Simulation summary

crystal  symmetry  system  lab value  method  remark  highest zone-center phonon [cm⁻¹]
zirconium(IV) selenide  P3̄m1  -4.5% uniaxial strain along [11-20]  -  CHGNet 0.3.0+D3(BJ) (machine-learned potential)  without LO-TO splitting  183
CdZnSSe  Pmm2  -0.8% uniaxial strain along [001]  -  GGA-PBE  without LO-TO splitting  255
w-BN  P63mc  +3.38% shear strain between [1-100] and [11-20]  unstrained BN (hexagonal, AA' stacking, P63/mmc): highest zone-centre phonon 1366 cm⁻¹ (Raman spectroscopy)  non-SCC DFTB (tight binding)  without LO-TO splitting  975
ordered Hf₀.₅Zr₀.₅  P6̄m2  +2% biaxial strain in the (0001) plane  -  PET-MAD-S 1.6 (machine-learned potential)  without LO-TO splitting  136
1H-CaAlSi  -  +1.5% biaxial strain in the (0001) plane, other dimensions held  -  GGA-PBE  without LO-TO splitting  417
TaVCN  Pmm2  -  -  MACE-MPA-0 (machine-learned potential)  without LO-TO splitting  558
InCu3O2  Pmma  -  -  SevenNet-0 (machine-learned potential)  without LO-TO splitting  648
RhPt₂  P3̄m1  +2.25% biaxial strain in the (0001) plane  -  GGA-PBE  without LO-TO splitting  197
TaAg₃  Pm3̄m  on the lattice of TaIr3  -  PET-MAD-S 1.6 (machine-learned potential)  without LO-TO splitting  236
ordered Mg₀.₇₅Zn₀.₂₅O  Cmmm  -2.4% uniaxial strain along [010], other dimensions held  -  rigid-ion Morse (force field)  without LO-TO splitting  729
SnSi₄CGe₄  R3m  -  -  PET-MAD-S 1.6 (machine-learned potential)  without LO-TO splitting  626
ordered Hf₀.₅Zr₀.₅O₂  P4̄m2  -1.5% biaxial strain in the (001) plane  -  MACE-MPA-0 (machine-learned potential)  without LO-TO splitting  662
ScBiO₂Te  I4mm  on the lattice of ScBiO2Se  -  GGA-PBE  without LO-TO splitting  504
CdZnIn4O8  F-43m  -  -  MACE-MPA-0+D3(BJ) (machine-learned potential)  without LO-TO splitting  613
In₄Ga₄SSe₇  Pm  -  -  PET-MAD-S 1.6+D3(BJ) (machine-learned potential)  without LO-TO splitting  303
Al8As7Sb  Pm  +2% biaxial strain in the (001) plane  -  GGA-PBEsol  without LO-TO splitting  359